Compound; Space group; Theory; Remark; Calculated band gap Eg [eV]; experiment
NaInS2; No. 166; evGW0; -; 3.42; band gap 2.3 eV
neodymium vanadate; No. 141; HSE06; 4f levels left out; 4.61; optical gap 3.72 eV (zircon, single crystal, 298 K, direct, from Urbach-edge fit, optical absorption)
Gd3MoO7; P212121; r2SCAN+U; -; 1.67; -
K2AgP; No. 63; r²SCAN; -; 1.45; -
scheelite-type barium tungstate; -; HSE06; -; 6.32; -
CuGaCr4S8; No. 216; HSE06; -; 1.63; -
Ba2OTe; No. 129; DD-r2SCANH with spin-orbit coupling; -; 3.06; band gap 2.93 eV (single crystal, optical absorption edge)
pyrochlore bismuth platinate; -; an optimally tuned hybrid with spin-orbit coupling; -; 1.62; -
silver(III) oxide; No. 43; HSE06; -; 1.95; -
LiEu2Hg; P4/mmm; r2SCAN+rVV10; -; 0.00; -
CdAlBO4; I-4; G0W0 with spin-orbit coupling; -; 5.97; -
calcite-type AlBO3; R-3c; DD-RSH-CAM; -; 10.30; -
Cu11Ga3; No. 38; r²SCAN; -; 0.00; -
WSi35C36; No. 156; HSE06; -; 1.65; -
ScMoO4; No. 2; PBE0; -; 2.77; -
BaCdPF; No. 129; HSE06; -; 1.86; -